Computed values

SnSi5Ge6 [Pm] (+1.6% uniaxial strain along [100], other dimensions held) was studied in GLLB-SC (remark: doubtful), where its electron band mass equals 0.15 m₀.
MnFeNi2 [Cmmm] (+2.4% biaxial strain in the (100) plane) was studied in revTPSS, where its net magnetization equals 0.0 μB/atom.
SnSSe [P2/m] was studied in DFT-PBEsol, where its calculated direct gap Eg,dir equals 0.883 eV.
GaAlNP [P3m1] was studied in PET-OMat-S (machine-learned potential), where its lowest zone-centre optic mode frequency (negative when imaginary) equals 122.7 1/cm.
BaPbCuO3 [Imm2] (at 2.5 GPa) was studied in DFT-PBE, where its cell volume per atom equals 17 A^3/atom.
Within GFN1-xTB (tight binding), ZrSi2N4 [Pm] (-2.4% uniaxial strain along [010]) is found to have a hole effective mass mh* harmonically averaged over directions of 1.939 m₀, a strain energy per atom of 6.047 meV atom⁻¹ and a σ_uniaxial (tensile > 0) of -6.570 GPa.
Within MACE-MPA-0 (machine-learned potential), LuVCd [Fmm2] (remark: doubtful: it relaxed to a cell whose proportions differ from the given one's by over 8%) is found to have a Hill-averaged shear modulus GH of 28.27 GPa, a VRH Young's modulus of 74.44 GPa, a ν_VRH of 0.317, a polycrystalline longitudinal elastic wave velocity vl of 3.453 km s⁻¹, a transverse sound velocity vt of the polycrystalline aggregate of 1.789 km s⁻¹ and a θD from elastic constants of 215.4 K.
Within GFN1-xTB (tight binding), ordered Si0.5Ge0.25Sn0.25 [P3m1] (-1.6% uniaxial strain along [11-20]) is found to have a cell volume per atom of 25 A^3/atom.
Within revTPSS, HfZrGe2O8 [I-4] (-2.25% biaxial strain in the (001) plane) is found to have a calculated VBM–CBM gap of 4.2 eV.
Within MACE-MPA-0 (machine-learned potential), YSc2Al2N5 [R3m] (remark: without LO-TO splitting) is found to have a highest Γ-point phonon frequency of 692 1/cm.
SnGeHfSiO8 [Imm2] was studied in RPBE, where its hole effective mass mh* harmonically averaged over directions equals 1.560 m₀.
Within PET-OMat-S (machine-learned potential), GaAlP2 [P3m1] is found to have a formation enthalpy of -0.5 eV atom⁻¹.
Within PET-OMAD-S (machine-learned potential), GaAl2 [P-3m1] (+3% uniaxial strain along [0001]) is found to have a lowest zone-centre optic mode frequency (negative when imaginary) of 70.06 1/cm.
Ge5HfN8 [F-43m] was studied in GLLB-SC, where its calculated direct gap Eg,dir equals 2.457 eV.
Within DFT-PBEsol, ordered InAs0.5P0.5 [P-4m2] (-1.2% biaxial strain in the (001) plane) (remark: without LO-TO splitting) is found to have a highest Γ-point phonon frequency of 301 1/cm.
Within DFT (r2SCAN), rutile-type ruthenium oxide (at 4.5 GPa) is found to have a mean density of states in a window of roughly ±0.2 eV centred on EF of 0.480 states/eV per atom.
Within DFT-PBEsol, Cs3AuTe [P63/mmc] is found to have a hole effective mass mh* harmonically averaged over directions of 2.680 m₀.
Hf2S3Se [P3m1] (+2.25% shear strain between [0001] and [11-20]) was studied in hybrid DFT (HSE06), where its calculated direct gap Eg,dir equals 2.212 eV.
Within DFT (r2SCAN), ordered Sn0.5Ge0.5C [Cm] is found to have a length of lattice vector a of 5.881 Å, a b of 10.18 Å, a length of lattice vector c of 5.561 Å, a density of 6.443 g/cm3, a mean nearest-neighbour distance of 2.028 Å and a β angle of the conventional unit cell of 90.01 degrees.
Co3Pt2Cu3Al8 [Pmm2] (+1.2% biaxial strain in the (001) plane) was studied in DFT-PBEsol, where its net magnetization equals 0.1 μB/atom.
Within DFT-PBE, IrAgCuAl9 [P4mm] (+1.5% biaxial strain in the (001) plane) is found to have a mean density of states in a window of roughly ±0.4 eV centred on EF of 0.349 states/eV per atom and a direction-averaged in-plane stress σip (positive for tension) of 2.433 GPa.
Within SevenNet-l3i5 (machine-learned potential), SrSnHf2O6 [P4/mmm] is found to have a bulk modulus K of 164 GPa.
Within PBE+U, La2NiGeO6 [R-3] is found to have a cell volume per atom of 12 A^3/atom.
La2InFeO6 [R-3] was studied in DFT (r2SCAN), where its net magnetization equals 0.5 μB/atom.
Within DFT (r2SCAN), RuCo2Si6 [Immm] is found to have a cell volume per atom of 13 A^3/atom.
Within DFT-PBEsol, Cu2CoMnO4 [I-4m2] (+1% biaxial strain in the (001) plane, other dimensions held) is found to have a calculated VBM–CBM gap of 0.0 eV.
Cd3Hg3Zn2Se8 [Cmm2] was studied in PET-OMat-S (machine-learned potential), where its formation enthalpy equals -0.5 eV atom⁻¹.
Within revPBE, Sr3MgPtO6 [R-3c] (+1.6% uniaxial strain along [1-100], other dimensions held) is found to have a calculated direct gap Eg,dir of 2.834 eV.
Cr3Fe3Ge2 [Amm2] was studied in SevenNet-l3i5 (machine-learned potential) (remark: without LO-TO splitting), where its highest Γ-point phonon frequency equals 295 1/cm.
In the lab, SrTiO3 (Pm-3m) shows a density of 5.123 g/cm³ (298 K). SrTiO3 [P4mm] was studied in DFT-PBEsol, where its density equals 5.137 g/cm3, its mean nearest-neighbour distance equals 2.084 Å, its length of lattice vector a equals 3.897 Å, its length of lattice vector c equals 3.905 Å and its mean Sr-site bond distance (CN = 12) equals 2.758 Å.
In the lab, ZrO2 (P21/c) shows a volume of 11.88 Å³/atom (diffraction). anatase-type zirconium oxide was studied in DFT-PBEsol, where its cell volume per atom equals 14 A^3/atom.
Within SevenNet-0 (machine-learned potential), Mg2STe [Cm] is found to have a cell volume per atom of 28 A^3/atom.